DFT results

r²SCAN predicts that β-AgI (space group P63mc) has a band gap Eg neglecting spin-orbit coupling (r2SCAN) of 1.86 eV. As measured, it has a band gap of 2.8 eV.

r²SCAN predicts that ZnHgO2 (space group #33) has a band gap Eg neglecting spin-orbit coupling (r2SCAN) of 1.44 eV.

r²SCAN predicts that Sb3O4Cl (space group #13) has a band gap Eg neglecting spin-orbit coupling (r2SCAN) of 3.22 eV.

r²SCAN gives Cu3TaTeSe3 (space group R3m) a band gap Eg neglecting spin-orbit coupling (r2SCAN) of 1.58 eV.

r²SCAN predicts that MgCd2(PO4)2 (space group P-1) has a band gap Eg neglecting spin-orbit coupling (r2SCAN) of 3.71 eV.

r²SCAN gives InNa2KCl4 (space group #10) a band gap Eg neglecting spin-orbit coupling (r2SCAN) of 3.15 eV.

r²SCAN predicts that InRb2CsI4 (space group #10) has a band gap Eg neglecting spin-orbit coupling (r2SCAN) of 3.33 eV.

r²SCAN predicts that TlLa2NpO8 (space group P2/m) has a band gap Eg neglecting spin-orbit coupling (r2SCAN) of 1.18 eV.

r²SCAN gives MgGa2Se4 (space group R-3m) a band gap Eg neglecting spin-orbit coupling (r2SCAN) of 0.81 eV. When it is measured, the band gap is 2.2 eV (290 K, optical absorption).

r²SCAN gives BaNaSbSe3 (space group #14) a band gap Eg neglecting spin-orbit coupling (r2SCAN) of 1.85 eV.

r²SCAN predicts that C10H10HgI2N4 (space group #2) has a band gap Eg neglecting spin-orbit coupling (r2SCAN) of 1.67 eV.

r²SCAN gives C24H24N2O2 (space group #2) a band gap Eg neglecting spin-orbit coupling (r2SCAN) of 3.50 eV.

r²SCAN predicts that C14H14OSe (space group #2) has a band gap Eg neglecting spin-orbit coupling (r2SCAN) of 3.65 eV.

r²SCAN gives Zr2ON2 (space group P1) a band gap Eg neglecting spin-orbit coupling (r2SCAN) of 2.12 eV.

r²SCAN predicts that CdSbS2Cl (space group #62) has a band gap Eg neglecting spin-orbit coupling (r2SCAN) of 1.97 eV.

r²SCAN gives SnP2O6 (space group #9) a band gap Eg neglecting spin-orbit coupling (r2SCAN) of 4.20 eV.